Task: estimate the GGA-PBE result for cubic MnLa3Br3 in Pm-3m (no spin).
Answer: volume 31.1 Å³/atom

Q: What does GGA-PBEsol give for orthorhombic NiPt2Co in Pmmm (-1.5% biaxial strain in the (100) plane)?
A: The volume is 12.6 Å³/atom.

Q: What does GGA-PBEsol give for monoclinic Ni2PtZrSi4 in Pm?
A: The volume is 14.4 Å³/atom.

Q: What does GGA-PBEsol give for rhombohedral Mn4MgS6 in R-3?
A: The volume is 15.4 Å³/atom.

Q: What does GGA-PBEsol give for tetragonal ordered Si1.5Ge0.5C in I-4m2 (-4.5% biaxial strain in the (001) plane)?
A: The volume is 12.5 Å³/atom.

Q: What does r²SCAN give for cubic Hf4CN3 in Pm-3m?
A: The volume is 11.7 Å³/atom.

Q: What does SevenNet-l3i5 (machine-learned potential) give for tetragonal Sr2AsF in P4/mmm (-2% biaxial strain in the (001) plane)?
A: The volume is 25.7 Å³/atom.

Task: estimate the GGA-PBE result for FeNiCdZn in Pmm2 (-1.2% biaxial strain in the (001) plane).
Answer: volume 14.3 Å³/atom

Q: What does GGA-PBEsol give for In3Ga2Sb5 in Cm?
A: The volume is 32.1 Å³/atom.

Task: estimate the MACE-MPA-0 (machine-learned potential) result for TiWRuAl2 in I4mm (+2% uniaxial strain along [100]).
Answer: volume 15.1 Å³/atom

Task: estimate the rev-vdW-DF2 result for orthorhombic ordered SnCdSe0.5Te1.5 in Pmm2 (+1.2% uniaxial strain along [001]).
Answer: volume 29.1 Å³/atom

Q: What does GFN1-xTB (tight binding) give for trigonal ordered Sn0.25Si0.25Ge0.5 in P3m1 (-3% uniaxial strain along [11-20])?
A: The volume is 25.4 Å³/atom.

Q: What does MACE-MPA-0 (machine-learned potential) give for rhombohedral InCuBr4 in R-3m?
A: The volume is 30.0 Å³/atom.

Q: What does SevenNet-0 (machine-learned potential) give for tetragonal TiNbPb2O6 in P4/mmm?
A: The volume is 13.3 Å³/atom.

Q: What does MACE-MPA-0 (machine-learned potential) give for wurtzite AlSb (-2.4% biaxial strain in the (0001) plane)?
A: The volume is 29.0 Å³/atom.
In experiments on unstrained AlSb (F-43m), the volume is 28.86 Å³/atom (diffraction).

Q: What does LDA give for orthorhombic MgBaLi4Si2 in Pmm2 (-1.2% biaxial strain in the (100) plane)?
A: The volume is 19.5 Å³/atom.